Calculated properties

rhombohedral Sb; SevenNet-l3i5 (machine-learned potential); volume: 32.1 Å³/atom; vs experiment: volume = 30.21 Å³/atom (299 K, diffraction)
HfCo₂B₂ (space group I4/mmm); LDA; volume: 9.7 Å³/atom